{"formula": "trigonal Mg2SrP2", "sg": "P-3m1", "case": "300 K", "xc": "DFT (r2SCAN)", "lattice thermal conductivity (κ_l) along [100] [W m⁻¹ K⁻¹]": 8.0, "LTC along the b-axis [W m⁻¹ K⁻¹]": 8.0, "phonon thermal conductivity parallel to c [W m⁻¹ K⁻¹]": 6.3}
{"formula": "hexagonal diamond Si", "sg": "P6_3/mmc", "case": "600 K", "xc": "DFT (r2SCAN)", "lattice thermal conductivity (k_L) [W m⁻¹ K⁻¹]": 53, "κ_lat without phonon-isotope scattering [W m⁻¹ K⁻¹]": 54, "polycrystalline lattice thermal conductivity (100 nm grain size) [W m⁻¹ K⁻¹]": 24, "lattice thermal diffusivity (D_lat) [mm²/s]": 27, "isochoric heat capacity per unit volume [MJ/(m³ K)]": 1.93, "heat-capacity-weighted mean anharmonic linewidth relative to frequency (%)": 0.74}
{"formula": "γ-GeSe", "case": "300 K", "expt.": "GeSe (P63mc): thermal conductivity = 2.3 W/(m K) (single crystal, doped, in the basal plane, 295 K, less the electrons' part, optothermal Raman)", "xc": "r²SCAN+rVV10", "lattice thermal conductivity (κ_l) along [100] [W m⁻¹ K⁻¹]": 7.6, "LTC along the b-axis [W m⁻¹ K⁻¹]": 7.6, "phonon thermal conductivity parallel to c [W m⁻¹ K⁻¹]": 0.81}
{"formula": "monoclinic YCe2Rb3Te6", "sg": "C2/m", "case": "300 K", "xc": "r²SCAN+rVV10", "lattice thermal conductivity (κ_l) along [100] [W m⁻¹ K⁻¹]": 2.7, "LTC along the b-axis [W m⁻¹ K⁻¹]": 2.4, "phonon thermal conductivity parallel to c [W m⁻¹ K⁻¹]": 1.8}
{"formula": "tetragonal CoBa2SbO6", "sg": "I4/mmm", "case": "300 K", "xc": "r²SCAN+U", "lattice thermal conductivity (k_L) [W m⁻¹ K⁻¹]": 5.2, "κ_lat without phonon-isotope scattering [W m⁻¹ K⁻¹]": 5.2, "polycrystalline lattice thermal conductivity (100 nm grain size) [W m⁻¹ K⁻¹]": 3.8, "lattice thermal diffusivity (D_lat) [mm²/s]": 2.0, "isochoric heat capacity per unit volume [MJ/(m³ K)]": 2.56, "heat-capacity-weighted mean anharmonic linewidth relative to frequency (%)": 2.2}
{"formula": "triclinic Co2ZnSbO6", "sg": "P1", "case": "300 K", "xc": "r²SCAN+U", "lattice thermal conductivity (k_L) [W m⁻¹ K⁻¹]": 6.2, "κ_lat without phonon-isotope scattering [W m⁻¹ K⁻¹]": 6.3, "polycrystalline lattice thermal conductivity (100 nm grain size) [W m⁻¹ K⁻¹]": 4.2, "lattice thermal diffusivity (D_lat) [mm²/s]": 2.1, "isochoric heat capacity per unit volume [MJ/(m³ K)]": 3.01, "heat-capacity-weighted mean anharmonic linewidth relative to frequency (%)": 2.0}
{"formula": "TiSi2O6", "sg": "C2/c", "case": "at 600 K", "xc": "DFT (r2SCAN)", "lattice thermal conductivity (k_L) [W m⁻¹ K⁻¹]": 5.2, "κ_lat without phonon-isotope scattering [W m⁻¹ K⁻¹]": 5.2, "polycrystalline lattice thermal conductivity (100 nm grain size) [W m⁻¹ K⁻¹]": 4.3, "lattice thermal diffusivity (D_lat) [mm²/s]": 1.7, "isochoric heat capacity per unit volume [MJ/(m³ K)]": 3.05, "heat-capacity-weighted mean anharmonic linewidth relative to frequency (%)": 2.7}
{"formula": "orthorhombic PtSiSb", "sg": "Pbca", "case": "300 K", "xc": "DFT (r2SCAN)", "lattice thermal conductivity (k_L) [W m⁻¹ K⁻¹]": 15, "κ_lat without phonon-isotope scattering [W m⁻¹ K⁻¹]": 16, "polycrystalline lattice thermal conductivity (100 nm grain size) [W m⁻¹ K⁻¹]": 7.1, "lattice thermal diffusivity (D_lat) [mm²/s]": 8.0, "isochoric heat capacity per unit volume [MJ/(m³ K)]": 1.94, "heat-capacity-weighted mean anharmonic linewidth relative to frequency (%)": 0.49}
{"formula": "SmVO4", "sg": "I41/a", "case": "at 600 K", "xc": "DFT (r2SCAN)", "lattice thermal conductivity (k_L) [W m⁻¹ K⁻¹]": 3.5, "κ_lat without phonon-isotope scattering [W m⁻¹ K⁻¹]": 3.6, "polycrystalline lattice thermal conductivity (100 nm grain size) [W m⁻¹ K⁻¹]": 2.9, "lattice thermal diffusivity (D_lat) [mm²/s]": 1.2, "isochoric heat capacity per unit volume [MJ/(m³ K)]": 3.05, "heat-capacity-weighted mean anharmonic linewidth relative to frequency (%)": 3.4}
{"formula": "monoclinic CdCu2SiTeS3", "sg": "Cm", "case": "300 K", "xc": "DFT (r2SCAN)", "lattice thermal conductivity (k_L) [W m⁻¹ K⁻¹]": 3.4, "κ_lat without phonon-isotope scattering [W m⁻¹ K⁻¹]": 3.5, "polycrystalline lattice thermal conductivity (100 nm grain size) [W m⁻¹ K⁻¹]": 1.5, "lattice thermal diffusivity (D_lat) [mm²/s]": 1.9, "isochoric heat capacity per unit volume [MJ/(m³ K)]": 1.78, "heat-capacity-weighted mean anharmonic linewidth relative to frequency (%)": 3.8}
{"formula": "rhombohedral In2Zn3Se6", "sg": "R3", "case": "300 K", "xc": "r²SCAN+rVV10", "lattice thermal conductivity (κ_l) along [100] [W m⁻¹ K⁻¹]": 4.3, "LTC along the b-axis [W m⁻¹ K⁻¹]": 4.3, "phonon thermal conductivity parallel to c [W m⁻¹ K⁻¹]": 4.3}
{"formula": "tetragonal La2NHTe", "sg": "I-4m2", "case": "600 K", "xc": "DFT (r2SCAN)", "lattice thermal conductivity (κ_l) along [100] [W m⁻¹ K⁻¹]": 3.2, "LTC along the b-axis [W m⁻¹ K⁻¹]": 3.2, "phonon thermal conductivity parallel to c [W m⁻¹ K⁻¹]": 1.3}
{"formula": "alpha-PbO2-type GeO2", "case": "600 K", "xc": "DFT (r2SCAN)", "lattice thermal conductivity (k_L) [W m⁻¹ K⁻¹]": 13, "κ_lat without phonon-isotope scattering [W m⁻¹ K⁻¹]": 13, "polycrystalline lattice thermal conductivity (100 nm grain size) [W m⁻¹ K⁻¹]": 9.0, "lattice thermal diffusivity (D_lat) [mm²/s]": 3.1, "isochoric heat capacity per unit volume [MJ/(m³ K)]": 4.06, "heat-capacity-weighted mean anharmonic linewidth relative to frequency (%)": 2.0}
{"formula": "triclinic MnPF", "sg": "P-1", "case": "300 K", "xc": "DFT (r2SCAN)", "lattice thermal conductivity (k_L) [W m⁻¹ K⁻¹]": 4.7, "κ_lat without phonon-isotope scattering [W m⁻¹ K⁻¹]": 4.7, "polycrystalline lattice thermal conductivity (100 nm grain size) [W m⁻¹ K⁻¹]": 3.3, "lattice thermal diffusivity (D_lat) [mm²/s]": 2.0, "isochoric heat capacity per unit volume [MJ/(m³ K)]": 2.31, "heat-capacity-weighted mean anharmonic linewidth relative to frequency (%)": 3.8}
{"formula": "rhombohedral PtCu3O6", "sg": "R3", "case": "600 K", "xc": "DFT (r2SCAN)", "lattice thermal conductivity (κ_l) along [100] [W m⁻¹ K⁻¹]": 4.5, "LTC along the b-axis [W m⁻¹ K⁻¹]": 4.5, "phonon thermal conductivity parallel to c [W m⁻¹ K⁻¹]": 4.5}
{"formula": "monoclinic YBS3", "sg": "P2_1/c", "case": "300 K", "xc": "DFT (r2SCAN)", "lattice thermal conductivity (κ_l) along [100] [W m⁻¹ K⁻¹]": 2.1, "LTC along the b-axis [W m⁻¹ K⁻¹]": 2.6, "phonon thermal conductivity parallel to c [W m⁻¹ K⁻¹]": 2.4}
{"formula": "orthorhombic RhScMgO4", "sg": "Imma", "case": "600 K", "xc": "DFT (r2SCAN)", "lattice thermal conductivity (κ_l) along [100] [W m⁻¹ K⁻¹]": 15, "LTC along the b-axis [W m⁻¹ K⁻¹]": 18, "phonon thermal conductivity parallel to c [W m⁻¹ K⁻¹]": 14}
{"formula": "rhombohedral In2CaAs2", "sg": "R-3m", "case": "300 K", "xc": "r²SCAN+rVV10", "lattice thermal conductivity (κ_l) along [100] [W m⁻¹ K⁻¹]": 5.7, "LTC along the b-axis [W m⁻¹ K⁻¹]": 5.7, "phonon thermal conductivity parallel to c [W m⁻¹ K⁻¹]": 5.2}
{"formula": "NaAlP2S6", "sg": "Fdd2", "case": "at 600 K", "xc": "DFT (r2SCAN)", "lattice thermal conductivity (k_L) [W m⁻¹ K⁻¹]": 1.1, "κ_lat without phonon-isotope scattering [W m⁻¹ K⁻¹]": 1.1, "polycrystalline lattice thermal conductivity (100 nm grain size) [W m⁻¹ K⁻¹]": 0.94, "lattice thermal diffusivity (D_lat) [mm²/s]": 0.64, "isochoric heat capacity per unit volume [MJ/(m³ K)]": 1.68, "heat-capacity-weighted mean anharmonic linewidth relative to frequency (%)": 5.7}
{"formula": "hexagonal Cr2Cs3Br9", "sg": "P6_3/mmc", "case": "300 K", "xc": "r²SCAN+U+rVV10", "lattice thermal conductivity (k_L) [W m⁻¹ K⁻¹]": 0.49, "κ_lat without phonon-isotope scattering [W m⁻¹ K⁻¹]": 0.49, "polycrystalline lattice thermal conductivity (100 nm grain size) [W m⁻¹ K⁻¹]": 0.42, "lattice thermal diffusivity (D_lat) [mm²/s]": 0.39, "isochoric heat capacity per unit volume [MJ/(m³ K)]": 1.24, "heat-capacity-weighted mean anharmonic linewidth relative to frequency (%)": 3.8}
{"formula": "BaCrTeO6", "sg": "C2", "case": "at 300 K", "xc": "DFT (r2SCAN)", "lattice thermal conductivity (k_L) [W m⁻¹ K⁻¹]": 3.4, "κ_lat without phonon-isotope scattering [W m⁻¹ K⁻¹]": 3.4, "polycrystalline lattice thermal conductivity (100 nm grain size) [W m⁻¹ K⁻¹]": 2.6, "lattice thermal diffusivity (D_lat) [mm²/s]": 1.6, "isochoric heat capacity per unit volume [MJ/(m³ K)]": 2.09, "heat-capacity-weighted mean anharmonic linewidth relative to frequency (%)": 3.0}
{"formula": "tetragonal CdMgTe2", "sg": "I-42d", "case": "300 K", "xc": "r²SCAN+rVV10", "lattice thermal conductivity (k_L) [W m⁻¹ K⁻¹]": 4.5, "κ_lat without phonon-isotope scattering [W m⁻¹ K⁻¹]": 4.6, "polycrystalline lattice thermal conductivity (100 nm grain size) [W m⁻¹ K⁻¹]": 1.9, "lattice thermal diffusivity (D_lat) [mm²/s]": 3.9, "isochoric heat capacity per unit volume [MJ/(m³ K)]": 1.17, "heat-capacity-weighted mean anharmonic linewidth relative to frequency (%)": 1.4}
{"formula": "Nd3TaO7", "sg": "C2221", "case": "at 300 K", "xc": "DFT (r2SCAN)", "lattice thermal conductivity (k_L) [W m⁻¹ K⁻¹]": 2.9, "κ_lat without phonon-isotope scattering [W m⁻¹ K⁻¹]": 2.9, "polycrystalline lattice thermal conductivity (100 nm grain size) [W m⁻¹ K⁻¹]": 2.1, "lattice thermal diffusivity (D_lat) [mm²/s]": 1.3, "isochoric heat capacity per unit volume [MJ/(m³ K)]": 2.28, "heat-capacity-weighted mean anharmonic linewidth relative to frequency (%)": 3.2}
{"formula": "cubic NiHfGe", "sg": "F-43m", "case": "300 K", "xc": "DFT (r2SCAN)", "lattice thermal conductivity (k_L) [W m⁻¹ K⁻¹]": 20, "κ_lat without phonon-isotope scattering [W m⁻¹ K⁻¹]": 21, "polycrystalline lattice thermal conductivity (100 nm grain size) [W m⁻¹ K⁻¹]": 8.6, "lattice thermal diffusivity (D_lat) [mm²/s]": 8.4, "isochoric heat capacity per unit volume [MJ/(m³ K)]": 2.35, "heat-capacity-weighted mean anharmonic linewidth relative to frequency (%)": 0.55}